Simulation summary

crystal & symmetry & case & lab value & theory & remark & calculated band gap [eV] \\
\hline
cesium copper iron bromide Cs$_2$CuFeBr$_6$ & #139 & - & - & r2SCANh & - & 1.10 \\
sodium erbium sulfide NaErS$_2$ & #166 & - & - & HSE06 & 4f levels left out & 3.16 \\
Br$_2$CaCu$_2$Te & #164 & - & - & HSEsol & - & 0.60 \\
lithium aluminum hydride LiAlH$_4$ & #82 & - & - & HSE06 & - & 6.39 \\
Tl2AgTaTe4 & I-42m & - & - & HSE06 & - & 1.08 \\
scandium cobalt germanide ScCo$_6$Ge$_6$ & #191 & - & - & r2SCAN & - & 0.00 \\
titanium aluminum silicide TiAlSi & #63 & - & - & r2SCAN & - & 0.00 \\
GeMo$_2$PbS$_6$ & #7 & - & - & r2SCAN+rVV10 & - & 0.73 \\
cesium cadmium tin arsenide Cs$_2$Cd$_3$SnAs$_4$ & #8 & - & - & HSE06 & - & 0.00 \\
barium magnesium chloride Ba$_2$MgCl$_6$ & #225 & - & - & DD-r2SCANH with spin-orbit coupling & - & 6.98 \\
intermetallic Sr$_2$MgBi$_2$ & #36 & - & - & HSE06 & - & 1.01 \\
K3LuBr6 & R-3c & - & - & DD-r2SCANH with spin-orbit coupling & - & 7.54 \\
ordered TlI$_{0.5}$Br$_{0.5}$ & #123 & - & - & r2SCAN+rVV10 & - & 1.92 \\
intermetallic CaPtCd$_2$ & #63 & - & - & r2SCAN & - & 0.00 \\
BBeLiO$_3$ & #4 & - & - & HSE06 & - & 9.79 \\
lithium mercury molybdenum oxide LiHgMoO$_4$ & #2 & - & - & HSE06 & - & 3.69 \\
Rb2Au2ZnAs2 & C2/m & - & - & r2SCAN & - & 1.94 \\
manganese niobium fluoride MnNbF$_6$ & #2 & - & - & r2SCAN+U+rVV10 & - & 0.79 \\
HfZrNi & P4/mbm & - & - & PBE & - & 0.00 \\
HfMoO$_7$Te & #143 & - & - & an optimally tuned hybrid with spin-orbit coupling & - & 6.38 \\
bismuth oxide BiO$_2$ & #15 & - & optical gap = 2.0 eV (at an unstated temperature) & HSE06 & - & 2.36 \\
lithium cobalt aluminum sulfide Li$_2$CoAlS$_4$ & #13 & - & - & r2SCAN & - & 1.53 \\
hafnium titanium oxide HfTi$_2$O$_6$ & #162 & - & - & r2SCANh & - & 4.01 \\
calcium indium arsenide Ca$_3$In$_2$As$_4$ & #58 & start: r²SCAN & - & GW (G₀W₀@r2SCAN) & - & 1.07 \\